According to GGA-PBEsol, Cd4Sn4Se7Te [Pmm2, No. 25] has a ρ of 5.488 g/cm3, a mean nearest-neighbour distance of 2.729 Å, a lattice parameter a of 4.408 Å, a lattice parameter b of 9.921 Å, a c of 11.11 Å and a mean bond length between the Sn site and its 4 nearest neighbours of 2.881 Å.
According to r²SCAN, Ni8Zr5Ti3 [I4/mmm, No. 139] (strained +1.5% in shear between [100] and [001]) has a calculated bandgap energy of 0.00 eV.
According to r²SCAN, orthorhombic tungstia [Pbcn, No. 60] (biaxially strained by -2% in the (001) plane) has an atomic volume of 13.3 A^3/atom. As measured, unstrained WO3 (P21/c) has a volume of 13.22 Å³/atom (diffraction).
According to r²SCAN, BeMn2Se2Te [P3m1, No. 156] (remark: not the ground state) has a bulk elastic modulus of 55 GPa.
According to LDA, Sn5S3Te2 [Immm] has a lowest Γ-point phonon frequency excluding acoustic modes (imaginary reported as negative) of -80.86 cm⁻¹.
According to MS-B86bl, MgCuSTe [P4/mmm, No. 123] has an atomic volume of 20.0 A^3/atom.
According to MEAM (force field), Fe4CoNi15 [P4/mmm, No. 123] (remark: without LO-TO splitting) has an ω_max(Γ) of 307 cm⁻¹.
According to GGA-PBEsol, Cs2PdS2 [Cmc2_1, No. 36] (-3.6% biaxial strain parallel to (100), zero out-of-plane strain) (remark: doubtful: two programs disagree under PBEsol) has an elastic strain energy of 19.21 meV per atom.
According to optB88-vdW, BaPbIrGe2 [I4mm] has a near-Fermi-level density of states (DOS, window half-width ≈ 0.2 eV) of 0.396 states/eV per atom.
According to LDA, Pb4GeSe5 [I4, No. 79] has a mh* (harmonic average over directions) of 0.355 mₑ.
At the r²SCAN level, BeCd2HgS4 [I-42m, No. 121] shows a median of the energy distribution of optical transitions of 6.013 eV.
According to r²SCAN, PdSiS [Pca21] has a Debye characteristic temperature from elastic data of 452.9 K.
At the HSEsol level, Nb3Ag [Pm-3n, No. 223] shows a calculated bandgap energy of 0.00 eV. As measured, Nb3Ag (phase not stated) has a band gap of 0 eV (a metal, no gap).
At the LDA level, NaHgBr3 [Pm-3m, No. 221] shows a near-Fermi-level density of states (DOS, window half-width ≈ 0.2 eV) of 0.173 states/eV per atom.
According to r²SCAN, CdZn3O4 [R-3m, No. 166] (biaxially strained by +2% in the (0001) plane) has an εzz (z normal to the (0001) plane) of -1.672 %.
According to GFN1-xTB (tight binding), Pt7Pd [Fm-3m, No. 225] (biaxially strained by +0.75% in the (001) plane) has an atomic volume of 17.1 A^3/atom.
According to PET-OMAD-S (machine-learned potential), Na8AgAuBr6 [Immm, No. 71] has a bulk elastic modulus of 19 GPa.
According to revPBE0, auric chloride [P2_1/c, No. 14] (+2.25% biaxial strain parallel to (001), zero out-of-plane strain) has a calculated minimum direct band gap of 3.333 eV and a median of the energy distribution of optical transitions of 8.067 eV.
At the PET-MAD-S 1.6 (machine-learned potential) level, CuIn5 [P4/mmm] (-3% biaxial strain in the (100) plane) shows an elastic strain energy of 4.609 meV per atom and a half-trace of the in-plane stress tensor (compression negative) of -1.041 GPa.
According to r²SCAN, Zr4TiC4 [I4/m, No. 87] has a lattice parameter a of 7.321 Å, a c of 4.699 Å, a ρ of 6.077 g/cm3 and a mean nearest-neighbour distance of 2.215 Å.
According to TASK, Zr3Pd2NiAl3 [P-62m, No. 189] has a calculated bandgap energy of 0.00 eV.
At the LAK level, K2TlInSb2 [Cm, No. 8] shows a mh* (harmonic average over directions) of 0.591 mₑ.
According to GLLB-SC, ZnBH5 [C2/c, No. 15] has an electron effective mass of 0.56 mₑ.
According to HSE, zinc-blende MgSe [F-43m] (+1.12% shear strain between [001] and [110]) has a mean nearest-neighbour distance of 2.575 Å, a shortest Mg–X distance (X in the first shell) of 2.575 Å and a first-shell Mg bond distance (max.) of 2.582 Å.